Task: estimate the r²SCAN result for Ru3Pd2Ge2Si3 (space group Cmmm, orthorhombic) (at 1.5 gigapascals).
Answer: density of states within about 0.2 eV of the Fermi level 0.281 states/eV per atom

Q: What does PBE give for W2CoB2 (space group Immm, orthorhombic)?
A: The density of states within about 0.2 eV of the Fermi level is 0.476 states/eV per atom.

In experiments on unstrained MnB2 (P6/mmm), the ordered moment is 2.6 μB (powder, for Mn, neutron diffraction).
Task: estimate the PBE result for MnB2 (space group P6/mmm) (-2.4% biaxial strain in the (11-20) plane) (remark: not the ground state).
Answer: density of states within about 0.2 eV of the Fermi level 0.304 states/eV per atom, mean Fermi velocity 5.046 10⁵ m/s, spin polarisation near the Fermi level -0.39 %, largest spin moment on one atom 1.612 μB, energy relative to the unstrained cell 15.55 meV/atom and mean in-plane stress, positive in tension -14.69 GPa

Task: estimate the WC result for W2PtSi3 (space group Cm) (on the lattice of W2GeSi3).
Answer: density of states within about 0.2 eV of the Fermi level 0.469 states/eV per atom

Task: estimate the rev-vdW-DF2 result for HfMoPb2S4 (space group P-6m2, hexagonal) ([1-100] axis strained by +4.5%, remaining dimensions unchanged).
Answer: density of states within about 0.2 eV of the Fermi level 0.599 states/eV per atom, energy relative to the unstrained cell 16.73 meV/atom and uniaxial stress, positive in tension 4.994 GPa

Task: estimate the PBE result for Ru4Pt (space group P-3m1, trigonal) (-3% biaxial strain parallel to (0001)).
Answer: density of states within about 0.2 eV of the Fermi level 0.872 states/eV per atom, energy relative to the unstrained cell 52.21 meV/atom and mean in-plane stress, positive in tension -21.55 GPa

Q: What does PBEsol give for a freestanding sheet of ordered Hf0.5Ti0.5SSe (+2% in-plane biaxial strain) (remark: doubtful)?
A: The density of states within about 0.2 eV of the Fermi level is 0.085 states/eV per atom.

Task: estimate the r²SCAN result for AuIn2Sn2 (space group Aea2, orthorhombic) (+4.5% biaxial strain parallel to (001)).
Answer: density of states within about 0.2 eV of the Fermi level 0.336 states/eV per atom

Q: What does PBE give for RbCuMnN2 (space group P-4m2, tetragonal)?
A: The density of states within about 0.2 eV of the Fermi level is 0.403 states/eV per atom, the spin polarisation near the Fermi level is 86.63 % and the largest spin moment on one atom is 2.956 μB.

Measurements on unstrained FePd3 (Cu3Au type, Pm-3m) find an ordered moment of 2.73 μB (for Fe, 300 K, neutron diffraction and magnetization).
Q: What does r²SCAN give for L12 FePd3 (space group Pm-3m, cubic) (+1.6% biaxial strain parallel to (110))?
A: The density of states within about 0.2 eV of the Fermi level is 0.610 states/eV per atom, the mean Fermi velocity is 3.890 10⁵ m/s, the spin polarisation near the Fermi level is -47.96 % and the largest spin moment on one atom is 3.496 μB.

Task: estimate the LAK result for Hg2BiCl (space group R3m, rhombohedral) (at 0.5 gigapascals).
Answer: density of states within about 0.2 eV of the Fermi level 0.192 states/eV per atom

Q: What does LDA give for PtNiAl2 (space group P4/mmm, tetragonal) (+2.25% [010]/[001] shear strain)?
A: The density of states within about 0.2 eV of the Fermi level is 0.379 states/eV per atom and the mean Fermi velocity is 7.629 10⁵ m/s.

Q: What does LAK give for Ba2FeTaO6 (space group P4/mmm, tetragonal) (remark: not the ground state)?
A: The density of states within about 0.2 eV of the Fermi level is 0.091 states/eV per atom, the spin polarisation near the Fermi level is -56.37 % and the largest spin moment on one atom is 4.105 μB.

Q: What does PBEsol give for HfNb2N3 (space group P-3m1, trigonal) (at 7.5 gigapascals)?
A: The density of states within about 0.2 eV of the Fermi level is 0.393 states/eV per atom.

Q: What does optB88-vdW give for CaCuP (space group P63/mmc)?
A: The density of states within about 0.2 eV of the Fermi level is 0.143 states/eV per atom.

Task: estimate the PBE result for La2ScFeO6 (space group P-6m2, hexagonal) (remark: not the ground state).
Answer: density of states within about 0.2 eV of the Fermi level 0.274 states/eV per atom, spin polarisation near the Fermi level 13.03 % and largest spin moment on one atom 3.175 μB

Q: What does PBEsol give for Fe7Co (space group P2/m, monoclinic) (uniaxial strain ε = -1% along [010])?
A: The density of states within about 0.2 eV of the Fermi level is 0.901 states/eV per atom, the spin polarisation near the Fermi level is 25.75 %, the largest spin moment on one atom is 2.356 μB, the energy relative to the unstrained cell is 0.896 meV/atom and the uniaxial stress, positive in tension is -2.473 GPa.

In the lab, Ru (cph, P63/mmc) at ambient pressure shows a melting point of 2310 °C, or 2583 K.
Q: What does PBEsol give for hexagonal close-packed Ru (at 2.5 gigapascals)?
A: The density of states within about 0.2 eV of the Fermi level is 0.783 states/eV per atom, the mean Fermi velocity is 6.652 10⁵ m/s and the melting point is 2802 K.

Task: estimate the PW91 result for Ru2CuNi (space group Pmmm, orthorhombic) (-1.5% biaxial strain parallel to (001)).
Answer: density of states within about 0.2 eV of the Fermi level 1.122 states/eV per atom and mean Fermi velocity 3.394 10⁵ m/s

Task: estimate the PBEsol result for La2Co2I (space group P-6m2, hexagonal).
Answer: density of states within about 0.2 eV of the Fermi level 0.797 states/eV per atom

Q: What does revPBE give for Ni3Zn4 (space group C2/m, monoclinic)?
A: The density of states within about 0.2 eV of the Fermi level is 0.522 states/eV per atom.

Q: What does optB88-vdW give for ScNbAs2Cl2 (space group P-6m2, hexagonal)?
A: The density of states within about 0.2 eV of the Fermi level is 0.632 states/eV per atom.

Q: What does r²SCAN give for a freestanding sheet of WReS2Te2?
A: The density of states within about 0.2 eV of the Fermi level is 0.468 states/eV per atom.

Task: estimate the PBEsol result for Si (space group Pm-3m, cubic) (+2% biaxial strain parallel to (111)).
Answer: density of states within about 0.2 eV of the Fermi level 0.444 states/eV per atom, mean Fermi velocity 12.65 10⁵ m/s, energy relative to the unstrained cell 4.217 meV/atom and mean in-plane stress, positive in tension 1.550 GPa

Q: What does r2SCAN+rVV10 give for NbWS3Te (space group P3m1, trigonal) (+1.5% biaxial strain parallel to (0001))?
A: The density of states within about 0.2 eV of the Fermi level is 0.853 states/eV per atom.

Task: estimate the revPBE result for Ag3Cu3Sn2 (space group Pm, monoclinic).
Answer: density of states within about 0.2 eV of the Fermi level 0.298 states/eV per atom

Task: estimate the LDA result for VNbN2 (space group P-3m1).
Answer: density of states within about 0.2 eV of the Fermi level 0.445 states/eV per atom, mean Fermi velocity 2.796 10⁵ m/s, shear modulus (Hill average) 216.8 GPa, Young's modulus (Hill average) 540.6 GPa, elastic constant C11 538.2 GPa and elastic constant C12 257.0 GPa

Q: What does rev-vdW-DF2 give for PdNiGe (space group P63/mmc, hexagonal)?
A: The density of states within about 0.2 eV of the Fermi level is 0.600 states/eV per atom.

Q: What does PBE give for ordered BaPd2P0.5Sb1.5 (space group P4mm, tetragonal) (at the lattice parameters of Ba2Pd4PAs3)?
A: The density of states within about 0.2 eV of the Fermi level is 0.404 states/eV per atom.

Task: estimate the LDA result for ordered Ag2S0.5Te0.5 (space group R-3m, rhombohedral).
Answer: density of states within about 0.2 eV of the Fermi level 0.126 states/eV per atom

Q: What does PBEsol give for HfMoN2 (space group P-6m2, hexagonal) (uniaxial strain ε = -0.8% along [1-100])?
A: The density of states within about 0.2 eV of the Fermi level is 0.428 states/eV per atom, the energy relative to the unstrained cell is 0.422 meV/atom and the uniaxial stress, positive in tension is -1.220 GPa.

Q: What does AM05 give for LiScCu2O4 (space group P4/mmm, tetragonal)?
A: The density of states within about 0.2 eV of the Fermi level is 0.202 states/eV per atom.